At the SevenNet-0 (machine-learned potential) level, La2ScFeO6 (space group P-6m2) shows an average volume per atom of 18.4 Å^3/atom.

At the PET-OMat-S (machine-learned potential) level, monoclinic Ge6 S1 Se2 Te3 (space group No. 12) (at a pressure of 1.5 GPa) shows an average volume per atom of 23.8 Å^3/atom.

According to r²SCAN, trigonal Cd4 S2 Se1 Te1 (space group No. 156) (uniaxially strained by -3% along [0001]) has an average volume per atom of 28.3 Å^3/atom.

According to r²SCAN, hexagonal close-packed Ta has an average volume per atom of 18.5 Å^3/atom. Measurements on Ta (P-421m) find a volume of 18.44 Å³/atom (295 K, diffraction).

According to PBEsol, ScPdAs2 (space group P4/nmm) has an average volume per atom of 17.1 Å^3/atom.

At the r²SCAN level, trigonal Ba6 Mn1 Ni1 (space group No. 163) (remark: not the ground state) shows an average volume per atom of 51.3 Å^3/atom.

According to PET-OMAD-S (machine-learned potential), Cs2AgGeBr5Cl (space group I4mm) has an average volume per atom of 30.3 Å^3/atom.

According to LDA, cubic Cu2 Ge1 (space group No. 225) has an average volume per atom of 14.2 Å^3/atom.

According to rMS-RPBEl, Hf2O (space group P42/mnm) has an average volume per atom of 15.4 Å^3/atom.

According to PET-OMat-S (machine-learned potential), tetragonal Be1 Mg1 S4 Zn2 (space group No. 121) has an average volume per atom of 19.2 Å^3/atom.

At the PET-OMat-S (machine-learned potential) level, orthorhombic Al5 Rh6 Ti1 (space group No. 65) shows an average volume per atom of 13.8 Å^3/atom.

According to SCAN+rVV10, cubic Pb1 Pt1 Ti1 (space group No. 216) has an average volume per atom of 20.1 Å^3/atom.

At the r²SCAN level, rhombohedral Ag8 Bi1 In3 (space group No. 160) shows an average volume per atom of 20.4 Å^3/atom.

According to r²SCAN+rVV10, rock-salt TaC (space group No. 225) (uniaxially strained by +1.6% along [110]) has an average volume per atom of 11.2 Å^3/atom. Experiment gives unstrained TaC (Fm-3m) a volume of 11.04 Å³/atom (diffraction).

At the MACE-MPA-0 (machine-learned potential) level, GdCuSi (space group P63/mmc) shows an average volume per atom of 19.2 Å^3/atom.

At the rev-vdW-DF2 level, rhombohedral Al2 Se4 Zn1 (space group No. 166) ((0001) biaxial strain, ε = +2%) shows an average volume per atom of 24.4 Å^3/atom. Experimentally, unstrained Al2 Se4 Zn1 (I-4) has a volume of 23.58 Å³/atom (diffraction).

At the PBEsol level, FeGe2 (space group P4/mmm) (spins alternating (110) planes) shows an average volume per atom of 14.1 Å^3/atom.

According to PET-OMat-S (machine-learned potential), tetragonal Mo1 Nb2 Ru1 (space group No. 123) has an average volume per atom of 16.5 Å^3/atom.

At the PBEsol level, tetragonal Al3 W4 (space group No. 139) shows an average volume per atom of 15.3 Å^3/atom.

According to SCAN+rVV10, SrNbF6 (space group Fm-3m) (-3.6% uniaxial strain along [110]) has an average volume per atom of 20.8 Å^3/atom.

At the SevenNet-l3i5 (machine-learned potential) level, tetragonal Fe3 Ni4 W1 (space group No. 139) (at a pressure of 2 GPa) shows an average volume per atom of 11.6 Å^3/atom.

At the r²SCAN level, Mn$_{2}$AlB$_{2}$ MAB phase (space group No. 65) ((001) biaxial strain, ε = -1.2%) shows an average volume per atom of 8.7 Å^3/atom. Experimentally, unstrained Mn2AlB2 (Cmmm) has a volume of 9.35 Å³/atom (diffraction).

According to PBEsol, Co2NiIrAl4 (space group Pmm2) has an average volume per atom of 12.0 Å^3/atom.

According to PBEsol, monoclinic Ge1 Mg3 P6 Si2 (space group No. 5) has an average volume per atom of 21.0 Å^3/atom.